First-principles data

At the PBE0 level, SnBePAs (#9) shows a computed VBM–CBM gap of 2.05 eV. At the DFT (r2SCAN) level, Pb4CuS2Te3 (#107) shows a computed VBM–CBM gap of 0.00 eV. At the SevenNet-l3i5 (machine-learned potential) level, In2Ag4Au3 (#12) shows a bulk modulus K of 94 GPa. According to r2SCAN+rVV10, PbSiC2 (#25) (at p = 1.5 GPa) has a cell volume per atom of 15.2 A^3/atom. According to DFT-PBEsol, NiCoFe5Mn (#71) (+3% biaxial strain in (001), no Poisson relaxation) (remark: doubtful) has an energy relative to the unstrained structure of 24.80 meV atom⁻¹. According to DFT-PBEsol, BiSn2Au4Sb (#69) has a unit-cell parameter a of 8.040 Å, a cell length b of 8.068 Å, a lattice parameter c of 11.44 Å, a density of 12.14 g/cm³ and an avg. NN distance rNN of 2.827 Å. According to DFT (LDA), a sheet of CdBr2 (+1% uniaxial strain in its plane, at right angles to a shortest lattice vector) has a lowest zone-centre optic mode frequency (negative when imaginary) of 79.89 cm-1. According to hybrid DFT (HSE06), Al5Ir2Ta (#139) has a computed VBM–CBM gap of 0.00 eV. At the hybrid DFT (HSE06) level, Bi4Zn2Sr2CaBa (#8) ((001) plane strained biaxially by +3%) shows a computed lowest direct bandgap of 0.254 eV. At the r2SCAN+rVV10 level, W2NbS6 (#8) (constrained to the NbW2Se6 lattice) shows an average DOS within approximately ±0.2 eV of the Fermi level of 0.252 states/eV per atom. According to r2SCAN+D3(BJ), BiAs7S12 (#6) (constrained to the BiAs7Se12 lattice) has a conduction-band effective mass of 0.39 m₀. At the DFT-PBEsol level, GaCo2Ge (#225) (+2.25% uniaxial strain parallel to [111]) shows a cell volume per atom of 11.7 A^3/atom. At the vdW-DF-C09 level, Rh3V (#221) ((001) plane strained biaxially by +0.8%) shows a cell volume per atom of 13.4 A^3/atom. Experiment gives unstrained Rh3V (Pm-3m) a volume of 13.66 Å³/atom (diffraction). According to BEEF-vdW, L12 PtFe3 (ferromagnetic alignment) has an average DOS within approximately ±0.2 eV of the Fermi level of 1.095 states/eV per atom, a mean magnitude of the group velocity on the Fermi surface of 3.094 10⁵ m/s, a spin polarisation near the Fermi level of -70.27 % and a largest local magnetic moment (spin contribution) of 2.762 Bohr magnetons. In the lab, PtFe3 (Pm-3m) shows an ordered moment of 2.7 μB (for Fe). According to r2SCAN+rVV10, NiPd2Si4 (#166) has a cell volume per atom of 14.7 A^3/atom. At the DFT-PBEsol level, Fe2NbZr2 (#71) shows a bulk modulus K of 168 GPa. At the optB86b-vdW+U+SOC level, Gd2NiZn3 (Pmm2) shows a magnetic moment of 2.47 μB per atom. At the PET-OMat-S (machine-learned potential) level, Ir2PdCu3Fe6 (#123) (remark: without LO-TO splitting) shows a highest optical phonon frequency at Γ of 263 cm-1. At the hybrid DFT (HSE06) level, Ba3Sb2P4 (#15) shows a computed lowest direct bandgap of 0.926 eV. At the hybrid DFT (HSE06) level, Sn2WS4Se2 (#1) (P1 atomic arrangement) (remark: doubtful: it includes the strain energy of another functional's geometry) shows a ΔHf of -0.42 eV per atom. At the HSE06+D3 level, COTe (#160) shows a computed VBM–CBM gap of 3.98 eV. At the DFT-PBEsol level, Ta2Mn2Cr3Ru (Pmmm) (remark: doubtful) shows a magnetic moment of 0.26 μB per atom. At the hybrid DFT (HSE06) level, TaAg3SSe3 (#160) ((11-20) plane strained biaxially by -2%) shows a computed VBM–CBM gap of 2.49 eV. According to TASK, monochlorosilane (#36) (remark: doubtful) has a hole effective mass mh* harmonically averaged over directions of 2.025 m₀. At the PBEsol+SOC level, W3NbSe7Te (#156) shows an average DOS within approximately ±0.4 eV of the Fermi level of 0.286 states/eV per atom. According to PBE0, ScAg2InS4 (P2/m) (on the lattice of ScAg2BiS4) has a threshold energy for strong absorption (10 per micrometer) of 2.861 eV, a reflectance at 589 nm of 25.74 %, a n(589 nm) of 3.053, an extinction coefficient at 589 nm of 0.139, a n(193 nm) of 1.899 and an extinction coefficient at 193 nm of 2.177. According to r2SCAN+D3(BJ), SnMoHfS6 (#8) has a ΔHf of -0.99 eV per atom. At the DFT-PBEsol level, Zr6RuO (P-1) shows a ΔHf of -0.85 eV per atom. According to DFT (r2SCAN), PbZr2C MAX phase has an average DOS within approximately ±0.2 eV of the Fermi level of 0.403 states/eV per atom. At the evGW@r2SCAN level, MnN2O2 (#164) shows a computed VBM–CBM gap of 4.48 eV. According to DFT-PBEsol, Hf4Si2CO (#164) has a second-order elastic constant C33 of 261.8 GPa, a second-order elastic constant C44 of 122.5 GPa, a Poisson's ratio (Voigt–Reuss–Hill average) of 0.303, a polycrystalline longitudinal elastic wave velocity vl of 4.992 km s⁻¹, a shear sound speed (polycrystalline) of 2.654 km s⁻¹ and a Debye temperature (elastic) of 360.0 K. At the DFT-PBEsol level, Au2Cu (Cmmm) shows a ΔHf of -0.03 eV per atom.